Within HSE06, C12H14Cl2N2O8 in P-1 is found to have a calculated band gap of 4.74 eV.
Within HSE06, Tl2LaYSe4 in P2/m is found to have a calculated band gap of 1.80 eV.
Y3Mg3CuAuAl in P-6 was studied in r²SCAN, where its calculated band gap equals 0.00 eV.
Within r²SCAN+rVV10, C14H15N5O4 in #2 is found to have a calculated band gap of 1.22 eV.
In the lab, YMnO3 (P63cm) shows an optical gap of 1.35 eV (powder, absorption edge). orthorhombic YMnO3 in Pnma was studied in HSE06, where its calculated band gap equals 1.92 eV.
FeNb4C2S4 in #10 was studied in r²SCAN, where its calculated band gap equals 0.00 eV.
lithium calcium tantalum selenide (Li3Ca2TaSe6) in #12 was studied in HSE06, where its calculated band gap equals 1.60 eV.
lithium strontium thorium fluoride (Li2SrThF8) in #82 was studied in HSE06, where its calculated band gap equals 9.75 eV.
Within HSE06, strontium magnesium chromium nitride (SrMg2CrN4) in #31 is found to have a calculated band gap of 2.73 eV.
Ag2ZnSbS4 in #82 was studied in HSE06, where its calculated band gap equals 0.00 eV.
Within HSE06, ordered Cs0.6Li0.4I in #44 is found to have a calculated band gap of 4.78 eV.
Within r²SCAN+U, zinc cobalt fluoride (ZnCoF5) in #2 is found to have a calculated band gap of 1.95 eV.